DFT results

crystal	symmetry	case	functional	calculated band gap Eg [eV]	experiment
KGe3P3	Pmc21	+2.4% biaxial strain in the (001) plane, other dimensions held	HSE03	1.5	-
NaCoF₄	Cmmm	-	HSEsol	4.0	-
FePt₂Ni	P4/mmm	+2.4% uniaxial deformation along [001], cell otherwise fixed	GGA-PBE	0.0	-
Mg₂TiSiO₆	R3	-3% [11̄00] uniaxial strain	rSCAN	3.8	-
LaY₃O₆	Pm	-	PBE0	6.2	-
La₂SnN₂S₂	P6̄m2	at a pressure of 3 GPa	revPBE+D3(BJ)	0.0	-
selenospinel CuRh₂Se₄	-	at a pressure of 20 GPa	DFT-LDA	0.0	CuRh2Se4 (Fd-3m) at ambient pressure: band gap = 0 eV (a metal, no gap)
ordered AlP₀.₅As₀.₅	R3m	under biaxial strain of +1% in the (0001) plane	DFT-LDA	1.3	-